Calculated properties

| compound | space group | case | functional | remark | atomic volume [A^3/atom] | measured |
|---|---|---|---|---|---|---|
| cassiterite (SnO2) | - | - | MACE-MPA-0 (machine-learned potential) | - | 13 | volume = 11.92 Å³/atom (diffraction) |
| PtCuAl2 | P4/mmm | - | r2SCAN meta-GGA | - | 14 | - |
| KScSn2O6 | P4/mmm | at 4 GPa | MACE-MPA-0+D3(BJ) (machine-learned potential) | - | 13 | - |
| AlFeLa2O6 | P4/mmm, no. 123 | - | CHGNet 0.3.0 (machine-learned potential) | - | 12 | - |
| MnP-type FeP | Pnma | -1% biaxial strain in the (001) plane | PET-OMat-S (machine-learned potential) | not the ground state | 11 | unstrained FeP (Pnma): volume = 11.80 Å³/atom (diffraction) |
| Sc2YLaO6 | Cm, no. 8 | - | DFT-LDA | - | 13 | - |
| Cr3MnGaSn | P4mm | - | DFT (PBE) | - | 13 | - |
| BiMnK | P4/nmm, no. 129 | - | DFT (PBEsol) | - | 29 | - |
| Ni3TeO6 | R3, no. 146 | under biaxial strain of +2% in the (0001) plane | SevenNet-0 (machine-learned potential) | - | 11 | unstrained Ni3TeO6 (R3): volume = 10.37 Å³/atom (292 K, diffraction) |
| TiSi | Cmmm | - | DFT (PBE) | - | 15 | - |
| Al9NiTaTi | Fmm2, no. 42 | - | revTPSS | - | 15 | - |
| AlGaIn2O6 | P-6m2, no. 187 | under biaxial strain of +1% in the (0001) plane | MACE-MPA-0 (machine-learned potential) | - | 12 | - |